Volume: calculated and measured

orthorhombic Na2CrO4. Calculations give 14.32 Å³/atom with PET-OMat-S (machine-learned potential), 14.36 Å³/atom with PBE+U, 14.35 Å³/atom with GGA-PBE and 14.1 Å³/atom with revTPSS. Experiment gives 13.84 Å³/atom (diffraction).

Yb2Cu(SO4)2(TeO3)2 (P-1). Calculations give 14.14 Å³/atom with r²SCAN+U and 14.12 Å³/atom with r²SCAN. Measurements give 13.93 Å³/atom (100 K, diffraction).

Gd3Ag2Al7 (R-3m). Calculations give 19.59 Å³/atom with r²SCAN and 19.94 Å³/atom with PBE+U. Measurements give 19.67 Å³/atom (diffraction).

CeNiGe (Pnma). Calculations give 18.63 Å³/atom with r²SCAN. Measurements give 18.83 Å³/atom (diffraction).

Bi2O3 (P-4b2). Calculations give 18.87 Å³/atom with MACE-MPA-0 (machine-learned potential), 18.29 Å³/atom with GGA-PBEsol and 18.54 Å³/atom with r²SCAN. Measurements give 16.88 Å³/atom (diffraction).

CaC2O4·3H2O (P-1). Calculations give 9.64 Å³/atom with r²SCAN+rVV10. In the lab it is 10.11 Å³/atom (diffraction) and 10.15 Å³/atom (diffraction).

PdC10N2H8I2Cl2 (P-1). Calculations give 13.47 Å³/atom with r²SCAN+rVV10. In the lab it is 13.85 Å³/atom (150 K, diffraction).

monoclinic benzene (C6H6) (P21/c). Calculations give 9.156 Å³/atom with r²SCAN+D3(BJ), 8.332 Å³/atom with DFT-LDA, 9.254 Å³/atom with PET-OMat-S+D3(BJ) (machine-learned potential), 9.535 Å³/atom with HSE06+D3 and 9.303 Å³/atom with r²SCAN+D3(BJ)-ATM. Experiment gives 8.51 Å³/atom (296 K, diffraction).